Calculated properties

PtGe4 (space group No. 68) by r2SCAN → volume per atom 18 Å³ per atom
ScPd5Sn (space group P4/mmm), interstitial H by r2SCAN → E_bind (single H interstitial) 0.06 eV, relaxation volume of one H interstitial 1.7 Å3, H-induced change in net cell magnetic moment (one atom added) 0.00 μB
Ru7Ba2O18 (space group No. 2), neutral O vacancy by r2SCAN → net moment change per monovacancy (ΔM_vac) 0.01 μB
AgY3N (space group No. 74), neutral N vacancy by r2SCAN → net moment change per monovacancy (ΔM_vac) 0.00 μB
BaIrAs2 (space group Cmcm) by r2SCAN+rVV10 → mass density 8.79 g cm⁻³, E_compound − E_competing phases 37 meV per atom, cohesive energy 4.84 eV per atom, DOS(EF) 0.36 per eV per atom
scheelite strontium tungstate by HSE06 with spin-orbit coupling where it matters, over all directions → electron effective mass m* 3.26 m0
β-tungsten oxide (W10O29) by r2SCAN+U → volume per atom 14 Å³ per atom; vs measured: volume = 13.67 Å³/atom (diffraction)
NiFeSi (space group No. 62) by PBEsol → modulus of elasticity in shear 71 GPa, tensile modulus 188 GPa